{"formula": "VGe2 (vanadium digermanide)", "sg": "Pnma, #62", "xc": "r²SCAN", "cell volume per atom [Å^3/atom]": 15}
{"formula": "Ta4Zr", "sg": "I4/m, #87", "xc": "EAM (force field)", "cell volume per atom [Å^3/atom]": 19}
{"formula": "LaS2Tl", "sg": "R-3m, #166", "case": "at the lattice parameters of LaTlSe2", "xc": "optB88-vdW", "elastic-constant Debye temperature TD [K]": 190.8}
{"formula": "In7Te10", "sg": "R32, #155", "case": "at 1.5 gigapascals", "xc": "r²SCAN", "lattice parameter along the a axis [Å]": 14.83, "unit-cell parameter c [Å]": 18.89, "density [g/cc]": 5.758, "average distance from each atom to its closest neighbor [Å]": 2.771, "smallest first-neighbour distance of tellurium [Å]": 2.732, "maximum distance from Te to its first-shell neighbors [Å]": 2.860, "expt.": "In7Te10 (R32) at ambient pressure: a = 14.873, c = 18.91 Å (diffraction)"}
{"formula": "MnTe (manganese telluride)", "sg": "P63/mmc, #194", "xc": "PBEsol", "cell volume per atom [Å^3/atom]": 21, "expt.": "volume = 25.25 Å³/atom (diffraction)"}
{"formula": "Pd6Ni", "sg": "C2/m", "xc": "MACE-MPA-0 (machine-learned potential)", "cell volume per atom [Å^3/atom]": 15}
{"formula": "BaLaFeNbO6", "sg": "Cm", "xc": "SevenNet-0 (machine-learned potential)", "cell volume per atom [Å^3/atom]": 14}
{"formula": "CoFe3Pt2", "sg": "P2/m, #10", "case": "-3.6% (010) biaxial strain", "xc": "r²SCAN", "total magnetic moment per atom [μ_B/atom]": 1.9}